Na2YAgI2Br4 (P1) / DFT-LDA / directionally averaged hole effective mass (harmonic mean): 1.012 m0
magnesium indium gallium oxide (Mg₂In₃GaO₈) (R-3m), ε_biax = -2.4% in the (11-20) plane / r2SCAN meta-GGA / lattice constant a: 6.174 Å / lattice parameter c: 14.75 Å / calculated density: 5.914 g/cc / mean distance to the closest neighbouring atom: 2.021 Å / distance from oxygen to the closest atom in its first coordination shell: 1.933 Å / maximum first-shell bond length around oxygen: 2.172 Å
Ag2HgSiS3Te (Cm) / MACE-MPA-0 (machine-learned potential) / lowest optical-branch frequency at the BZ center (negative for an imaginary mode): 11.81 1/cm
hafnium palladium silicide (Hf₂PdSi₂) (Immm), under an applied pressure of 3 GPa / DFT-LDA / DOS within ~0.2 eV of EF: 0.526 states/eV per atom
CaAlPO (P63mc) / mBJ / calculated lowest direct band-gap energy E_dir: 3.918 eV
yttrium molybdenum boride (YMoB₄) (P6/mmm) / SCAN / calculated bandgap energy: 0.0 eV; vs experimental value: YMoB4 (Pbam): band gap = 0.28 eV (resistivity vs temperature)
AgAu2InSb2 (P-4m2) / r2SCAN meta-GGA / out-of-plane (c-axis) ρλ product: 19.52 10⁻¹⁶ Ω m²
GeSiO₄ (Cmmm) / r²SCAN+D3(BJ) / cell volume per atom: 8 Å3/atom
beryllium cadmium mercury telluride (Be₂CdHgTe₄) (I-4) / r2SCAN meta-GGA / directionally averaged hole effective mass (harmonic mean): 0.325 m0
Ti₂GaAl intermetallic (Fm-3m), at the lattice parameters of Sc₂GaAl / r2SCAN meta-GGA / DOS within ~0.2 eV of EF: 0.964 states/eV per atom / Fermi velocity averaged over the Fermi surface: 3.066 10⁵ m/s / spin polarization near EF: 47.99 %
Ti3NbPd8 (Immm) / r2SCAN meta-GGA / cell volume per atom: 15 Å3/atom
3R-niobium(IV) selenide, ε_biax = -1% in the (0001) plane / HSE12s / calculated bandgap energy: 0.0 eV; vs experimental value: unstrained NbSe2 (trigonal prismatic polymorph): band gap = 0 eV (a metal, no gap)
dimagnesium silicate (Mg₂SiO₄) (P-3m1), uniaxial strain ∥ [11-20]: +3.6% / r2SCAN meta-GGA (remark: without LO-TO splitting) / highest Γ-point phonon frequency: 979 1/cm; vs experimental value: unstrained Mg2SiO4 (spinel, Fd-3m): highest zone-centre phonon = 837 cm⁻¹ (powder, micro-Raman)
V₂Pd₈NiRu intermetallic (C2/m), uniaxial strain ∥ [010]: +2.4% / r2SCAN meta-GGA / lattice constant a: 8.924 Å / length of lattice vector b: 8.382 Å / lattice parameter c: 4.622 Å / calculated density: 10.91 g/cc / mean distance to the closest neighbouring atom: 2.654 Å / distance from palladium to the closest atom in its first coordination shell: 2.639 Å
Cu2O (Pn-3m) / r2SCAN meta-GGA / calculated bandgap energy: 0.8 eV; vs experimental value: band gap = 2.2 eV (direct)
IrNiCu intermetallic (P3m1), at the lattice parameters of CoNiCu / DFT (PBEsol) (remark: without LO-TO splitting) / highest Γ-point phonon frequency: 339 1/cm